First-principles data

[LDA] AsGa5N2P2 [R3m, No. 160], neutral V(P) defect (site 2 of 2), 40-atom supercell, referenced to the pure elements: formation energy = 2.5 eV
[GGA-PBE] Mg2CdZn3Se6 [P3m1], neutral Zn vacancy (site 1 of 3), 36-atom cell (remark: doubtful: the moment doesn't fit the electron count, so bands are partly filled on this k-mesh): total spin moment ms of the cell = 0.889 μB, largest on-site spin moment = 0.171 μB
[rev-vdW-DF2] PdTi2Zn [P4/mmm, No. 123], (110) face, 4.5-Å-thick slab: density of states N(E) averaged over approximately EF ± 0.2 eV = 1.666 states/eV per atom
[GGA-PBEsol] CdZn2O3 [P3m1], Ga substituting for Zn (site 1 of 2), 1 in 8 (remark: doubtful: it includes the strain energy of another functional's geometry): energy of substitution = -1.0 eV
[HSE] potassium tetrabromoplatinate(II) (K2PtBr4) [P4/mmm, No. 123], ε_biaxial = +2.4%, strain plane (001) in the ordered-cell basis: calculated max. energy gap near EF = 2.832 eV, calculated HOMO-LUMO gap = 2.832 eV
[GGA-PBEsol] Cs2HfCl6 [Fm-3m]: a = 10.30 Å, crystal density = 3.991 g/cm3, mean NN distance = 2.713 Å, closest atom–atom distance = 2.446 Å; vs expt.: a = 10.299 Å (12 K, powder X-ray diffraction), density = 3.9 g/cm³ (single crystal)
[rev-vdW-DF2] GeSb2Se2Te2 [R3m, No. 160], two-dimensional (2D) nanosheet, 1 ML: formation energy from the elements = -0.1 eV per atom
[GGA-PBEsol] Nb2W3 [Fmmm, No. 69], (010) face, 9.0-Å-thick slab: surface energy γ = 3.1 J/m2
[LDA] AgBi2I8Li [C2/m, No. 12] (remark: doubtful): conduction-band effective mass = 0.37 m0
[vdW-DF] Li3As [Fm-3m], (110) surface, 6.5 Å film (remark: doubtful: it includes the strain energy of another functional's geometry): surface energy γ = 0.8 J/m2
[GGA-PBE] copper diphosphide (CuP2) [P21/c, No. 14], (001) face, 3.5-Å-thick slab: WF = 5.0 eV
[GGA-PBE] Ge2N4Si [I-42d, No. 122], neutral V(Si) defect, 28-atom supercell, referenced to the pure elements (remark: doubtful: it includes the strain energy of another functional's geometry): formation energy = 10.2 eV
[GGA-PBE] θ-alumina, (001) face, 16.5-Å-thick slab: surface energy γ = 1.4 J/m2; vs expt.: Al2O3 (phase not stated): mean surface energy = 0.905 J/m² (polycrystal)
[LDA] BiCuOSe [P4/nmm, No. 129]: a = 3.853 Å, lattice parameter c = 8.812 Å, crystal density = 9.328 g/cm3, mean NN distance = 2.378 Å, closest atom–atom distance = 2.298 Å; vs expt.: a = 3.928, c = 8.931 Å (tetragonal layered, LaFeAsO-type, 298 K, powder XRD), density = 8.9 g/cm³ (298 K, theoretical density from unit cell)
[GGA-PBE] PbRe2O6 [R-3m], Al substituting for Re, 1 in 6 (remark: doubtful): energy of substitution = -4.0 eV
[MACE-MPA-0 (machine-learned potential)] ordered PtSi0.75Ge0.25 [Pm, No. 6]: incompressibility = 182 GPa
[GGA-PBE] Al3AsP2 [Pmn21, No. 31], (100) face, 3.9-Å-thick slab: IP = 5.9 eV
[GGA-PBEsol] MoCr3B4 [Amm2], W substituting for Cr (site 2 of 2), 16.7% W: a = 5.942 Å, b-axis lattice constant = 3.001 Å, lattice parameter c = 8.064 Å, average distance from the dopant site to its 7 nearest neighbors = 2.277 Å, relative variation of the volume per atom = 3.249 %
[GGA-PBEsol] L12 MnZn3 [Pm-3m, No. 221], (111) face, 4.4-Å-thick slab (remark: not the ground state): calculated band gap Eg = 0.0 eV
[PBE+D3] CdPSbSn [R3m, No. 160], (11-20) face, 6.6-Å-thick slab (remark: doubtful: the gap is so narrow that the bands may be crossed or inverted): calculated band gap Eg = 0.0 eV
[GGA-PBE] Al4CoNi3 [Fmmm, No. 69], Cd(Al) defect (site 1 of 3), with 6.25% cadmium: density of states N(E) averaged over approximately EF ± 0.4 eV = 0.522 states/eV per atom, DOS spin polarization near EF = -9.77 %, largest on-site spin moment = 0.665 μB
[MACE-MPA-0 (machine-learned potential)] AlInO6Sc2 [R3, No. 146]: incompressibility = 168 GPa
[GGA-PBEsol] niobium diarsenide (NbAs2) [C2/m, No. 12], (100) face, 16.2-Å-thick slab: WF = 4.7 eV
[HSE03] rock-salt magnesium sulfide [Fm-3m, No. 225]: calculated max. energy gap near EF = 3.541 eV, calculated HOMO-LUMO gap = 3.541 eV